Computed values

Q: What does PBEsol give for AgCuSnTe3 [P21/m] (-0.8% uniaxial strain along [100])?
A: The atomic volume is 25.1 Å³/atom.

Q: What does HSE06 give for Ta<sub>3</sub>CrAl<sub>2</sub>C<sub>2</sub> [#156] ((0001) biaxial strain, ε = +2%)?
A: The atomic volume is 13.7 Å³/atom.

Q: What does GAM give for Ca3Y [Cmmm]?
A: The atomic volume is 39.1 Å³/atom.

Q: What does PET-OMat-S (machine-learned potential) give for TiCrP<sub>8</sub> [#5]?
A: The atomic volume is 15.9 Å³/atom.

Task: estimate the SG4 result for LiNbCoAl [#216] (-2.4% uniaxial strain parallel to [110]).
Answer: atomic volume 12.6 Å³/atom

Task: estimate the HSE12s result for Sr<sub>6</sub>In<sub>2</sub>O [#225] (-0.5% uniaxial strain parallel to [111]).
Answer: atomic volume 34.1 Å³/atom

Task: estimate the r2SCAN result for CdSnS<sub>2</sub> [#47].
Answer: atomic volume 22.5 Å³/atom

Task: estimate the r2SCAN result for Pd<sub>3</sub>Se<sub>4</sub> [#12] (-1% uniaxial strain parallel to [100]).
Answer: atomic volume 19.6 Å³/atom

Task: estimate the PBEsol result for tetragonal BaNi2As2 [I4/mmm].
Answer: atomic volume 19.3 Å³/atom

Q: What does r2SCAN give for Lu<sub>3</sub>Pb<sub>7</sub> [#65]?
A: The atomic volume is 27.6 Å³/atom.

Q: What does SevenNet-l3i5 (machine-learned potential) give for MnCu14Sn [P4/mmm]?
A: The atomic volume is 12.7 Å³/atom.

Q: What does PET-OMAD-S (machine-learned potential) give for Ta<sub>2</sub>NbRu<sub>3</sub> [#123] (at 20 GPa)?
A: The atomic volume is 14.5 Å³/atom.

Q: What does SOGGA give for Cu2ZnGeTe4 [I-42m]?
A: The atomic volume is 26.3 Å³/atom.

Q: What does PBEsol give for V<sub>3</sub>PdCu [#107] ((001) biaxial strain, ε = -1.5%)?
A: The atomic volume is 12.8 Å³/atom.

Task: estimate the r2SCAN result for Ge<sub>5</sub>C<sub>7</sub> [#8] ((001) biaxial strain, ε = -2.4%).
Answer: atomic volume 10.9 Å³/atom

Task: estimate the PBEsol result for Y<sub>2</sub>SnTe<sub>4</sub> [#8] (at 2 GPa).
Answer: atomic volume 31.5 Å³/atom

Q: What does r2SCAN give for zincblende Si<sub>0.5</sub>Ge<sub>0.5</sub>?
A: The atomic volume is 21.3 Å³/atom.

Q: What does LDA give for RbLiRhF<sub>6</sub> [#149]?
A: The atomic volume is 15.0 Å³/atom.

Q: What does vdW-DF-cx give for Ir<sub>4</sub>Hg<sub>3</sub>Si [#139]?
A: The atomic volume is 15.8 Å³/atom.

Q: What does OFR2 give for L12 Pt3In [Pm-3m]?
A: The atomic volume is 16.0 Å³/atom.
In the lab, it shows a volume of 15.86 Å³/atom (diffraction).

Q: What does r2SCAN give for TiCo<sub>2</sub>Si<sub>6</sub> [#164] ((11-20) biaxial strain, ε = -2%)?
A: The atomic volume is 13.5 Å³/atom.

Q: What does MACE-MPA-0 (machine-learned potential) give for Co<sub>2</sub>Sn<sub>3</sub> [#116]?
A: The atomic volume is 18.1 Å³/atom.

Task: estimate the PBEsol result for Cd6S3SeTe2 [Cm].
Answer: atomic volume 28.3 Å³/atom

Task: estimate the PET-OMAD-S+D3(BJ) (machine-learned potential) result for ordered Mg<sub>0.25</sub>Hg<sub>0.25</sub>Zn<sub>0.5</sub>Te [#5].
Answer: atomic volume 29.7 Å³/atom